Calculated properties

We ran DFT-PBEsol on SrZrSi₂ in Amm2, No. 38 and found that its lattice constant a is 3.772 Å, its lattice constant b is 4.047 Å, its lattice constant c is 11.50 Å, its density is 4.445 g/cm³ and its mean distance to the nearest neighbour is 2.665 Å.
When InGaAlP₃ in Imm2, No. 44 (under biaxial strain of +2% in the (001) plane, other dimensions fixed) is calculated with DFT-PBE (remark: without LO-TO splitting), the top optical phonon is 397 cm⁻¹.
We ran PET-OMat-S (machine-learned potential) on MnFeCo₃Ni₃ in P4̄m2, No. 115 and found that its volume is 11.1 Å³ per atom.
When RhCuAl₄ in P4/mmm, No. 123 is calculated with DFT-r2SCAN, the calculated band gap is 0.00 eV.
We ran MEAM (force field) on Mn₂CoNi₅ in Pmmm, No. 47 and found that its volume is 11.3 Å³ per atom.
When TaSSe in P3m1, No. 156 (fixed HfSSe cell) is calculated with r2SCAN+SOC, the density of states within about 0.2 eV of the Fermi level is 0.765 states/eV per atom and the mean Fermi velocity is 3.838 10⁵ m/s.
When InGaTe₂ in I4/mcm, No. 140 (+1.2% biaxial strain parallel to (001)) is calculated with CHGNet 0.3.0 (machine-learned potential), the lowest optical phonon at the zone centre (negative if imaginary) is -33.37 cm⁻¹.
When Si₂CGe in P4̄m2, No. 115 (under uniaxial strain of -3% in the [100] direction) is calculated with GFN1-xTB (tight binding), the calculated band gap is 0.00 eV.
When SnReS₄ in P6̄m2, No. 187 is calculated with PBE+D3(BJ), the bulk modulus is 53 GPa.
When Co2P in Fm-3m (+2.25% biaxial strain in the (001) plane, other dimensions held) is calculated with DFT (LDA), the mean Fermi velocity is 4.604 10⁵ m/s, the energy relative to the unstrained cell is 20.78 meV/atom and the mean in-plane stress, positive in tension is 12.81 GPa.
When tetragonal Mn₂Sb (-2.4% biaxial strain parallel to (001)) is calculated with DFT (LDA), the net moment is 0.00 μB per atom. In experiments on Mn2Sb (P4/nmm), the net moment is 0.58 μB/atom (roughly, on a bulk sample).
We ran WC on FeMoPBi in P3m1, No. 156 and found that its net moment is 0.34 μB per atom.
When Cs₂SnBrI₅ in I4mm, No. 107 is calculated with PET-MAD-S 1.6 (machine-learned potential), the volume is 43.7 Å³ per atom.
We ran DFT-PBEsol on Ca₂NiH₄ in Cmmm, No. 65 and found that its energy of formation is -0.46 eV per atom.
When TiSiCO6 in P2 (on the lattice of SiGeCO6) is calculated with DFT-PBEsol, the calculated band gap is 4.03 eV.
We ran PBE+D4 on ZnCdSeTe in Pmm2, No. 25 (+2% [010] uniaxial strain, lateral dimensions fixed) and found that its calculated smallest direct gap is 0.482 eV.